AgCs2F4 (Cmce), single point on the r2SCAN geometry | CAM-B3LYP | theoretical band gap E_g 5.76 eV; vs measured: AgCs2F4 (phase not stated): optical gap = 2.2 eV (charge-transfer absorption, optical absorption)
Gd3Ga5O12 garnet | LDA (remark: in its own antiferromagnetic order) | magnetization M 0.00 μB/atom
cotunnite-type strontium hydride | GGA-PBE | theoretical direct band gap 3.85 eV
Au2Y (I4/mmm) | r²SCAN | ΔE_f -0.92 eV atom⁻¹; vs measured: formation enthalpy = -253.8 kJ/mol (high-temperature direct synthesis calorimetry)
orthorhombic calcium chloride (Pnnm) | HSE06+D3 | theoretical direct band gap 7.04 eV; vs measured: band gap = 10.5 eV (single crystal, XPS and quantum yield)
orthorhombic SZO (Pnma) | r2SCAN+D3 | average volume per atom 13.8 Å³ per atom; vs measured: volume = 13.79 Å³/atom (diffraction)
phenacite-type lithium tungsten oxide | PBE0 | theoretical direct band gap 7.73 eV
tetragonal zirconium dioxide | GGA-PBEsol | lattice constant a 3.584 Å | unit-cell parameter c 5.179 Å; vs measured: a = 5.11 Å (tetragonal, face-centred fluorite-type cell)
alane (AlH3) (R-3c) | revPBE+D3 | ΔE_f 0.01 eV atom⁻¹; vs measured: formation enthalpy = -2.75 kcal/mol, or -0.0298 eV/atom (hexagonal, 298 K)
covellite CuS (P63/mmc) | AM05 | lattice constant a 3.745 Å | unit-cell parameter c 16.232 Å; vs measured: a = 3.8 Å
cerium(III) phosphate (CePO4) (P21/c) | LAK | ΔE_f -3.31 eV atom⁻¹; vs measured: formation enthalpy = -1939 kJ/mol (monoclinic)
rhombohedral silver tantalate (R3c), single point on the r2SCAN geometry | HSE06 with spin-orbit coupling | theoretical band gap E_g 3.40 eV